Simulation summary

Mg₆AuAg (I4/mmm, tetragonal) by BLYP → energy of formation -0.26 eV/atom
CsK₂Br₃ (P3̄m1, trigonal) by GGA-PBEsol → energy of formation -1.86 eV/atom
InYCu₄ (F4̄3m, cubic) by r2SCAN-L → energy of formation -0.28 eV/atom
Li₂CuBiS₄ (I4̄2m, tetragonal) by r2SCAN meta-GGA → energy of formation -0.68 eV/atom
Sr₂As₂O₂S₃ (C2/m, monoclinic) by r2SCAN+rVV10 → energy of formation -1.68 eV/atom
CdZn4S3Se2 (R3m) by r2SCAN+D3(BJ)-ATM (remark: doubtful: it includes the strain energy of another functional's geometry) → energy of formation -0.89 eV/atom
Mg₂Cd₂ZnSe₅ (Imm2, orthorhombic) by DFT-LDA → energy of formation -0.80 eV/atom
HgMg₄S₅ (I4̄m2, tetragonal) by rev-vdW-DF2 → energy of formation -1.22 eV/atom
IrCuAl2 (Cmme) by GGA-PBEsol → energy of formation -0.66 eV/atom
CuCo3Pt2 (P2/m) by GGA-PBEsol → energy of formation 0.02 eV/atom
Sc₃Se₂P₂ (C2/m, monoclinic) by r2SCAN meta-GGA → energy of formation -1.57 eV/atom
α-GeSe by rVV10 → energy of formation -0.26 eV/atom; vs measured: formation enthalpy = -50.3 kJ/mol (298.15 K)
KLiGeCl₆ (F4̄3m, cubic) by r2SCAN+rVV10 → energy of formation -1.49 eV/atom
BP (P6₃/mmc, hexagonal) by DFT-LDA → energy of formation 0.71 eV/atom; vs measured: BP (F-43m): formation enthalpy = -115 kJ/mol, or -0.598 eV per atom (give or take 0.024, from β-rhombohedral boron and white phosphorus, at 298 K, by fluorine combustion calorimetry)
InGa₂Al₂Sb₅ (I4̄m2, tetragonal) by vdW-DF-C09 (remark: doubtful: it includes the strain energy of another functional's geometry) → energy of formation -0.09 eV/atom
Ge₃CO₈ (C2, monoclinic) by SevenNet-0 (machine-learned potential) → energy of formation -1.45 eV/atom